Simulation summary

With B3LYP, we obtain for SrGeO3 [Pm-3m, cubic] a bulk modulus of 178 GPa. In the lab, it shows a bulk modulus of 194 GPa (powder X-ray diffraction in a diamond anvil cell).
With B3LYP, we obtain for Ti2GaN [P63/mmc] a bulk modulus of 165 GPa. Experimentally, it has a bulk modulus of 189 GPa (anvil cell compression).
Calculations on hausmannite (Mn3O4) with B3LYP, Reuss's bound, as under hydrostatic pressure yield a bulk modulus of 123 GPa. Measurements on it find a bulk modulus of 134 GPa (tetragonal spinel, powder, high-pressure XRD).
Calculations on chalcopyrite CdGeAs2 with RPBE yield a bulk modulus of 47 GPa. When it is measured, the bulk modulus is 69.7 GPa.